Calculated properties

Calculations on Hf3ZrO8 (I-42m) (-2% biaxial strain in the (001) plane) with DFT-PBEsol yield a V/N of 10.7 A^3/atom.
With optB88-vdW, we obtain for GaI2 (Cm) a V/N of 41.6 A^3/atom. Experiment gives GaI2 (R3c) a volume of 39.97 Å³/atom (diffraction).
With DFT-PBEsol, we obtain for OsLa5Se4 (I4/m, no. 87) a V/N of 27.4 A^3/atom.
Calculations on TaW2ZrC4 (C2/m, no. 12) with DFT-r2SCAN yield a V/N of 11.1 A^3/atom.
With DFT-r2SCAN, we obtain for Pt8Fe (I4/mmm, no. 139) a V/N of 15.0 A^3/atom.
Calculations on ordered In0.6Al0.4P (C2/m, no. 12) (under biaxial strain of +2.4% in the (001) plane) with DFT-r2SCAN yield a V/N of 19.4 A^3/atom.
Calculations on C14H14N4O6 (P-1) with PET-OMat-S+D3(BJ) (machine-learned potential) yield a V/N of 8.8 A^3/atom. Experimentally, it has a volume of 9.12 Å³/atom (100 K, diffraction).
Calculations on ZrHfSe2Te2 (P2/m) with rev-vdW-DF2 yield a V/N of 28.3 A^3/atom.
Calculations on Cd2Zn4Ru (I4/mmm, no. 139) with DFT-PBEsol yield a V/N of 16.5 A^3/atom.
With AM05, we obtain for RuLa3Mg (Pm-3m, no. 221) a V/N of 33.0 A^3/atom.
Calculations on ZnMg2BN3 (P63/mmc, no. 194) with B1WC yield a V/N of 11.9 A^3/atom.
Calculations on Ni4MnY2As3 (P-4m2, no. 115) with DFT-PBEsol yield a V/N of 15.2 A^3/atom.
Calculations on PdCoPt6Fe8 (P-1, no. 2) (pressure: 20 GPa) with DFT-PBEsol yield a V/N of 12.1 A^3/atom.
Calculations on In2Pb3O6 (I4/mmm, no. 139) with DFT-r2SCAN yield a V/N of 16.1 A^3/atom.
Calculations on Hg3SnSe4 (I4/mmm, no. 139) with DFT-r2SCAN yield a V/N of 24.3 A^3/atom.
With DFT-HSE06, we obtain for WY6S12 (R-3, no. 148) a V/N of 23.1 A^3/atom.
With MACE-MPA-0 (machine-learned potential), we obtain for Cs3MoO3H3 (R3) a V/N of 21.4 A^3/atom.
Calculations on Na3PSe4 (Pmn21, no. 31) with PET-MAD-S 1.6 (machine-learned potential) yield a V/N of 29.8 A^3/atom.
Calculations on Ni2AgS4 (P2/m) (-1.6% biaxial strain in the (001) plane) with DFT-PBEsol yield a V/N of 16.3 A^3/atom.
With DFT-r2SCAN, we obtain for CuAg2FeO4 (P2/m, no. 10) a V/N of 11.8 A^3/atom.
Calculations on Cr2AlTiN4 (Pmm2, no. 25) (pressure: 4.5 GPa) with DFT-r2SCAN yield a V/N of 8.8 A^3/atom.
With DFT-r2SCAN, we obtain for Zn4Te2SSe (Cm, no. 8) a V/N of 24.8 A^3/atom.
With DFT-PBEsol, we obtain for Co3Ir3Mo2 (Pm, no. 6) a V/N of 12.8 A^3/atom.
Calculations on CsCl-type CuPd with mBEEF yield a V/N of 13.1 A^3/atom. When it is measured, the volume is 13.34 Å³/atom (diffraction).